First-principles data

TiPtGe (space group Pnma), on the lattice of TiNiGe | PBEsol+DMFT | max. long-lived d moment (PM state) 0.050 μB | largest instantaneous d-shell magnetic moment 1.631 μB | quasiparticle mass renormalization 1.128
ordered PdTe0.75Se1.25 (space group P3m1, #156) | r2SCAN+SOC | volume 22 Å³ per atom
Ge5S3Se2 (space group R-3m) | GGA-PBEsol | lowest Γ-point phonon frequency excluding acoustic modes (imaginary reported as negative) -88.83 cm⁻¹
CaCO3 (space group Imm2, #44) | MACE-MPA-0 (machine-learned potential) | volume 12 Å³ per atom [expt.: CaCO3 (R-3c): volume 12.27 Å³/atom (diffraction)]
Zr2TiC (space group P-6m2) | GGA-PBEsol | B_0 124 GPa
Ti3W5 (space group C2, #5) | GGA-PBEsol | B_0 229 GPa
TaW3Ni2 (space group Fmm2, #42) | GGA-PBEsol | B_0 292 GPa
TiMo (space group Amm2, #38) | r²SCAN | calculated E_g 0.0 eV